{"formula": "BaMoS4", "sg": "No. 88", "case": "under biaxial strain of +2.4% in the (001) plane", "xc": "hybrid DFT (HSE06)", "volume [Å³ per atom]": 29.3}
{"formula": "CrSb2", "sg": "Pnn2", "case": "+2% uniaxial strain along [100]", "xc": "PET-OMat-S (machine-learned potential)", "volume [Å³ per atom]": 23.8, "expt.": "unstrained CrSb2 (Pnnm): volume 22.59 Å³/atom (diffraction)"}
{"formula": "tricopper silicide", "sg": "No. 225", "xc": "PET-OMat-S (machine-learned potential)", "volume [Å³ per atom]": 12.0}
{"formula": "TeO2Cl2", "sg": "No. 43", "xc": "rev-vdW-DF2", "volume [Å³ per atom]": 24.3}
{"formula": "CrFeH", "sg": "No. 51", "xc": "DFT (PBEsol)", "volume [Å³ per atom]": 7.6}
{"formula": "Mg3HfTi2Ag6", "sg": "No. 65", "case": "-1% [100] uniaxial strain", "xc": "DFT (PBEsol)", "volume [Å³ per atom]": 17.5}
{"formula": "CsRbPtH4", "sg": "No. 119", "case": "+1% [100] uniaxial strain", "xc": "PET-OMAD-S (machine-learned potential)", "volume [Å³ per atom]": 21.7}
{"formula": "Al7PAs2Sb4", "sg": "No. 160", "case": "under 6 GPa pressure", "xc": "PET-MAD-S 1.6 (machine-learned potential)", "volume [Å³ per atom]": 24.0}
{"formula": "TeBi2", "sg": "P-3m1", "case": "at 1 GPa", "xc": "r2SCAN+D3(BJ)", "volume [Å³ per atom]": 34.1}
{"formula": "MoAg", "sg": "No. 51", "xc": "DFT (r2SCAN)", "volume [Å³ per atom]": 16.2}
{"formula": "TiPt7", "sg": "No. 225", "xc": "DFT (r2SCAN)", "volume [Å³ per atom]": 15.2}
{"formula": "RuCuAl4", "sg": "No. 123", "case": "under biaxial strain of +2.25% in the (001) plane", "xc": "DFT (PBEsol)", "volume [Å³ per atom]": 16.6}
{"formula": "Nb2Co4Al3", "sg": "No. 164", "xc": "SevenNet-l3i5 (machine-learned potential)", "volume [Å³ per atom]": 13.5}
{"formula": "Li3VO4", "sg": "C2/m", "xc": "DFT (r2SCAN)", "volume [Å³ per atom]": 8.2, "expt.": "Li3VO4 (Pmn21): volume 10.65 Å³/atom (diffraction)"}
{"formula": "Mg5FeNi2O8", "sg": "No. 123", "xc": "DFT (PBEsol)", "remark": "not the ground state", "volume [Å³ per atom]": 9.3}
{"formula": "V3Mo2", "sg": "No. 166", "case": "+1.5% [11-20] uniaxial strain", "xc": "DFT (r2SCAN)", "volume [Å³ per atom]": 14.2}